When ScN (Fm-3m) is measured, the electronic permittivity is 8.3 (film, spectroscopic ellipsometry) and the refractive index is 2.46. At the GGA-PBE level, layered hexagonal scandium nitride (remark: doubtful) shows a mean high-frequency relative permittivity of 8.176 and a directionally averaged long-wavelength refractive index of 2.859.

According to GGA-PBE, CsCl-type LuAu ((111) biaxial strain, ε = -2%) has a mean density of states in a window of roughly ±0.2 eV centred on E_F of 0.487 states/eV per atom, a mean magnitude of the group velocity on the Fermi surface of 7.205 10⁵ m/s, an E_strained − E_unstrained of 8.306 meV per atom and a mean in-plane stress σ_∥ (positive = tensile) of -3.086 GPa.

At the GGA-PBEsol level, trigonal WSn₃S₇Se (P3m1, trigonal) (remark: doubtful: it includes the strain energy of another functional's geometry) shows an E_f of -0.35 eV atom⁻¹.

At the PET-MAD-S 1.6 (machine-learned potential) level, Au4N3Br3 (C2) shows an E_f of 0.85 eV atom⁻¹.

According to DFT-LDA, vacancy-ordered double perovskite rubidium hexachloroplatinate has a computed VBM–CBM gap of 1.55 eV.

At the GGA-PBEsol level, orthorhombic ordered Zr₀.₇₅Hf₀.₂₅O₂ (Amm2, orthorhombic) ((001) plane strained biaxially by +1.5%, remaining dimensions unchanged) shows an E_strained − E_unstrained of 8.892 meV per atom and a mean in-plane stress σ_∥ (positive = tensile) of 8.703 GPa.

At the GGA-PBE level, rhombohedral lanthanum aluminum gallium oxide La₂AlGaO₆ (R3̄, rhombohedral) (at 5 GPa) (remark: doubtful) shows a hole effective mass (harmonic mean over directions) of 1.652 m₀.

At the GGA-PBEsol level, tetragonal IrCoNiAl₃ intermetallic (P4mm, tetragonal) (constrained to the IrPtNiAl₃ lattice) shows an average nearest-neighbor distance of 2.560 angstrom and an average Co-site bond length (14 nearest neighbors) of 2.718 angstrom.

According to Tersoff (force field), rhombohedral ordered Ge₀.₂Si₀.₈ (R3m, rhombohedral) ((101̄0) biaxial strain, ε = -1%) has an E_strained − E_unstrained of 2.480 meV per atom and a mean in-plane stress σ_∥ (positive = tensile) of -1.948 GPa.

According to r²SCAN, cubic WNi₂Al intermetallic (Fm3̄m, cubic) has a volume per atom of 12.6 Å³ per atom.

At the GGA-PBE level, hexagonal vanadium diphosphide (P6/mmm, hexagonal) shows a mean density of states in a window of roughly ±0.2 eV centred on E_F of 0.919 states/eV per atom, an unscreened plasma energy averaged over polarisation directions of 8.619 eV, a bare in-plane plasma frequency ω_p,ab of 8.127 eV, a free-carrier plasma energy in the c direction of 9.527 eV, an orientation-averaged ρλ product of 4.903 10⁻¹⁶ Ω m² and a resistivity–mean free path product in the basal plane of 5.406 10⁻¹⁶ Ω m².

According to GGA-PBE, orthorhombic MnFe₂Pt₂Ni₇ intermetallic (Pmmm, orthorhombic) (constrained to the MnFe₂Co₂Ni₇ lattice) has a mean density of states in a window of roughly ±0.4 eV centred on E_F of 0.875 states/eV per atom, a near-E_F spin polarization of -30.81 % and a maximum site-projected spin moment of 3.285 μ_B.